With DFT (r2SCAN), we obtain for CaMg3Au2 [Pmc21, orthorhombic] a cell volume per atom of 21.5 Å³/atom.

With hybrid DFT (HSE06), we obtain for sulvanite Cu3NbSe4 [P-43m, cubic] a cell volume per atom of 23.6 Å³/atom.

Calculations on HfMn6GaSn5 [P-6m2, hexagonal] with DFT (r2SCAN) yield a cell volume per atom of 18.0 Å³/atom.

Calculations on Ga5As3Te3 [Cm] with rev-vdW-DF2 yield a cell volume per atom of 26.9 Å³/atom.

With DFT (r2SCAN), we obtain for Sr3Ni4Zn4 [Immm, orthorhombic] a cell volume per atom of 18.9 Å³/atom.

With r2SCAN+U, we obtain for TiNbO4 [I41md, tetragonal] a cell volume per atom of 11.4 Å³/atom.

With DFT (r2SCAN), we obtain for Zn2GeSiN4 [P21, monoclinic] a cell volume per atom of 10.8 Å³/atom.

Calculations on B2 TiCo [Pm-3m] (no spin) with DFT (r2SCAN) yield a cell volume per atom of 12.8 Å³/atom.

Calculations on PbS2 [P63mc, hexagonal] with optB88-vdW yield a cell volume per atom of 24.3 Å³/atom.

Calculations on MgPd5Te [P4/mmm, tetragonal] with DFT-PBEsol yield a cell volume per atom of 16.6 Å³/atom.

With DFT (r2SCAN), we obtain for rock-salt LaAs [Fm-3m, cubic] a cell volume per atom of 29.8 Å³/atom. When it is measured, the volume is 29.09 Å³/atom (diffraction).

Calculations on La4BiSe3 [R-3m, rhombohedral] with DFT (r2SCAN) yield a cell volume per atom of 30.5 Å³/atom.

With DFT (r2SCAN), we obtain for Nb2VC2 [R3m] a cell volume per atom of 12.1 Å³/atom.

Calculations on Dy2MgTiO6 [P21/c, monoclinic] with PBE0 yield a cell volume per atom of 11.2 Å³/atom.

Calculations on Pt2Bi3Sb [Pm, monoclinic] with r2SCAN+rVV10 yield a cell volume per atom of 25.7 Å³/atom.

Calculations on wurtzite BeSe with DFT (r2SCAN) yield a cell volume per atom of 17.3 Å³/atom.

With HSE06+D3, we obtain for chalcopyrite ZnSiAs2 a cell volume per atom of 20.8 Å³/atom.

With r2SCAN+rVV10, we obtain for Ag2S3 [Fdd2, orthorhombic] a cell volume per atom of 22.3 Å³/atom.

With DFT (r2SCAN), we obtain for PrGeSi [I41md, tetragonal] a cell volume per atom of 22.3 Å³/atom.

Calculations on Y3Ir3Al [Cmcm, orthorhombic] with DFT (r2SCAN) yield a cell volume per atom of 20.6 Å³/atom.

With DFT (r2SCAN), we obtain for SrPd5 [P6/mmm, hexagonal] a cell volume per atom of 18.6 Å³/atom. As measured, SrPd5 (P6/mmm) has a volume of 18.37 Å³/atom (diffraction).

Calculations on Ga2Se5 [C2/c] with HSE06+D3 yield a cell volume per atom of 23.7 Å³/atom.

With r2SCAN+rVV10, we obtain for K4Na2TeO6 [P21/c] a cell volume per atom of 15.1 Å³/atom. Measurements on it find a volume of 15.38 Å³/atom (diffraction).

With r2SCAN+rVV10, we obtain for In2Ga4O9 [C2/m, monoclinic] a cell volume per atom of 11.6 Å³/atom.